Calculated properties

Ag3 Ge1 S4 [Pmn2_1], -1% uniaxial strain along [001]
functional: PET-MAD-S 1.6 (machine-learned potential)
cell volume per atom: 22.3 A^3/atom

O7 Y5 [C2/m]
functional: MACE-MPA-0 (machine-learned potential)
cell volume per atom: 14.2 A^3/atom

Ga2 Ge1 O5 [Pnnm], at 10 GPa
functional: GFN1-xTB (tight binding)
cell volume per atom: 11.8 A^3/atom

C9H9ClN2O2 [P-1]
functional: HSE06+D3(BJ)
cell volume per atom: 10.0 A^3/atom
measured: volume = 10.20 Å³/atom (298 K, diffraction)

WPt3 [Pm-3n]
functional: DFT-PBEsol
cell volume per atom: 15.4 A^3/atom

Ge1 Mg2 O6 Si1 [Cc]
functional: rigid-ion Morse (force field)
remark: doubtful: this method may have relaxed the cell to another structure than the given one
cell volume per atom: 11.6 A^3/atom

Cu2 Ge1 Mn1 S2 Te2 [C2]
functional: SevenNet-l3i5 (machine-learned potential)
cell volume per atom: 23.4 A^3/atom

Al4 Ru5 Ti1 [P4/mmm], at 5 GPa
functional: MS-PBEl
cell volume per atom: 13.3 A^3/atom

Ir1 O6 Pt1 Ra1 [P-31m]
functional: DFT-PBEsol
cell volume per atom: 15.6 A^3/atom

Ti6Ge2Ta [P-62m]
functional: HISS+SOC
cell volume per atom: 16.8 A^3/atom

Mg3Al2P4 [C2/c], at 3 GPa
functional: DFT-PBEsol
cell volume per atom: 18.7 A^3/atom

hafnium silicon selenide [P4/nmm]
functional: DFT-PBEsol
cell volume per atom: 17.5 A^3/atom
measured: volume = 18.27 Å³/atom (diffraction)